Calculated properties

With r2SCAN+rVV10, we obtain for RuAl2 (space group Fddd) a calculated minimum direct band gap of 1.33 eV.
With HSE06, we obtain for Na3PO2S2 (space group Cmc2_1) a calculated minimum direct band gap of 4.47 eV.
Calculations on CaSnTe2 (space group P4/mmm) with HSE06 yield a calculated minimum direct band gap of 0.50 eV.
Calculations on Sr2CuInO3S (space group P4/nmm) with HSE06 yield a calculated minimum direct band gap of 2.01 eV. In experiments on Sr2CuInO3S (P4/nmm), the band gap is 2.29 eV (powder, diffuse reflectance).
Calculations on SnWO4 (space group I4_1/a) with HSE06 yield a calculated minimum direct band gap of 3.63 eV, a crystal density of 6.93 g/cm^3 and an energy relative to the most stable decomposition products of 71 meV/atom. Measurements on SnWO4 (β, P213) find an optical gap of 2.91 eV (powder, microcubes).
With HSE06, we obtain for CsOH (space group R3m) a calculated minimum direct band gap of 4.97 eV.
Calculations on RbUO3Cl (space group P2_1/m) with HSE06 yield a calculated minimum direct band gap of 3.82 eV.
With HSE06, we obtain for Ta3Rh3ZnSb2 (space group Imm2) a calculated minimum direct band gap of 1.30 eV, a crystal density of 11.50 g/cm^3 and an energy relative to the most stable decomposition products of 53 meV/atom.
Calculations on Be2SiO4 (space group R-3) with HSE06 yield a calculated minimum direct band gap of 7.95 eV. Experimentally, Be2SiO4 (R-3) has a band gap of 8.5 eV (single crystal, 300 K, estimate from VUV reflection and luminescence excitation spectra).
Calculations on ZrPtSn (space group F-43m) with HSE06 yield a calculated minimum direct band gap of 2.15 eV.
With r2SCAN+rVV10, we obtain for CsAmCl3 (space group P4/mbm) a calculated minimum direct band gap of 0.93 eV.
Calculations on InS (space group Pnnm) with HSE06 yield a calculated minimum direct band gap of 2.65 eV, a crystal density of 4.78 g/cm^3 and an energy relative to the most stable decomposition products of 18 meV/atom. Experiment gives InS (Pnnm) a smallest direct gap of 2.58 eV (orthorhombic, single crystal, 10 K, optical absorption) and a density of 5.18 g/cm³.